{"formula": "Mg₂PCl(11-20) surface", "sg": "P-6m2, #187", "case": "11.2-Å-thick slab", "xc": "r2SCAN", "ionisation energy [eV]": 5.07}
{"formula": "Ga₄TeSe₂S", "sg": "P2/m, #10", "case": "2D sheet, 2-layer slab", "xc": "PBE+D3(BJ)", "ionisation energy [eV]": 5.24}
{"formula": "cubic lanthanum oxyfluoride(110) surface", "sg": "F-43m, #216", "case": "8.2-Å-thick slab", "xc": "HSE06@PBE", "ionisation energy [eV]": 6.08}
{"formula": "Sc₄InN₅(110) surface", "sg": "I4/mmm, #139", "case": "9.1-Å-thick slab", "xc": "PBE", "ionisation energy [eV]": 3.83}
{"formula": "MgSiSb₂(010) surface", "sg": "Pna2₁, #33", "case": "4.5-Å-thick slab", "xc": "PBE", "ionisation energy [eV]": 5.05}
{"formula": "CuInSe2", "sg": "Pmn21", "case": "(100) surface, 4.1 Å film", "experiment": "CuInSe2 (I-42d): ionisation energy = 5.65 eV (single crystal, (011) face, photoelectron spectroscopy)", "xc": "PBE+D3", "ionisation energy [eV]": 4.68}
{"formula": "aluminum arsenide(110) surface", "case": "10.1-Å-thick slab", "experiment": "AlAs (F-43m): ionisation energy = 6 eV", "xc": "BLYP", "ionisation energy [eV]": 5.11}
{"formula": "In₃GaN₄(010) surface", "sg": "Cm, #8", "case": "3.4-Å-thick slab", "xc": "SCAN", "ionisation energy [eV]": 5.57}
{"formula": "BiSb₃Se₆", "sg": "Cm, #8", "case": "2D sheet, 2-layer slab", "xc": "LDA", "ionisation energy [eV]": 5.62}
{"formula": "zinc-blende gallium bismuthide(110) surface", "case": "9.0-Å-thick slab", "xc": "vdW-DF-cx", "ionisation energy [eV]": 3.93}
{"formula": "CdZnTe₂(11-20) surface", "sg": "P3m1, #156", "case": "4.5-Å-thick slab", "xc": "PBE", "ionisation energy [eV]": 5.62}
{"formula": "CaAl₂Si₂", "case": "(11-20)-oriented film, ~8 Å thick, outermost Ca replaced by Sr", "xc": "PBE", "ionisation energy [eV]": 3.42}
{"formula": "SnSiO₄(010) surface", "sg": "Cmmm, #65", "case": "6.4-Å-thick slab", "xc": "PBE+D3(BJ)", "ionisation energy [eV]": 7.49}
{"formula": "K₂PtC₂(11-20) surface", "sg": "P-3m1, #164", "case": "10.2-Å-thick slab", "xc": "HSE06@PBE", "ionisation energy [eV]": 2.98}
{"formula": "Hf2SSe3", "sg": "P-3m1", "case": "sheet, 1 layer", "xc": "r2SCAN+D3(BJ)", "ionisation energy [eV]": 6.03}
{"formula": "wurtzite aluminum phosphide(10-10) surface", "case": "13.5-Å-thick slab", "xc": "PBE", "ionisation energy [eV]": 5.68}
{"formula": "Pb2SSe", "sg": "R-3m", "case": "(11-20) surface, 8.5 Å film", "xc": "revPBE", "ionisation energy [eV]": 4.33}
{"formula": "CdGeBrCl₅", "case": "2D sheet", "xc": "optB88-vdW", "remark": "doubtful", "ionisation energy [eV]": 7.46}
{"formula": "H₄SnN₂F₂", "sg": "C2/m, #12", "case": "2D sheet, layer number N = 1", "xc": "HSE06@PBE", "ionisation energy [eV]": 6.87}
{"formula": "PbSnO₂", "sg": "P4/nmm, #129", "case": "2D sheet, 2-layer slab", "xc": "PBE0@PBE", "ionisation energy [eV]": 6.27}
{"formula": "Na2BrF", "sg": "P4/mmm", "case": "(110) surface, 5.6 Å film", "xc": "rSCAN", "ionisation energy [eV]": 7.33}
{"formula": "beta-TaNO", "sg": "P21/c", "case": "(010) surface, 5.1 Å film", "xc": "r2SCAN+D3(BJ)-ATM", "ionisation energy [eV]": 3.26}
{"formula": "GaAlSb2", "sg": "R3m", "case": "(11-20) surface, 6.6 Å film", "xc": "PBEsol+D3", "ionisation energy [eV]": 4.69}
{"formula": "Ga₅AlP₆(010) surface", "sg": "Cm, #8", "case": "17.3-Å-thick slab", "xc": "PBE", "ionisation energy [eV]": 5.40}